rhombohedral Bi2Te3 was studied in DFT-LDA (remark: without LO-TO splitting), where its highest zone-center phonon equals 141 cm⁻¹. When it is measured, the highest zone-centre phonon is 134 cm⁻¹ (tetradymite, Raman spectroscopy).

BaScAgS2Se in Cmcm was studied in r2SCAN meta-GGA (remark: without LO-TO splitting), where its highest zone-center phonon equals 304 cm⁻¹.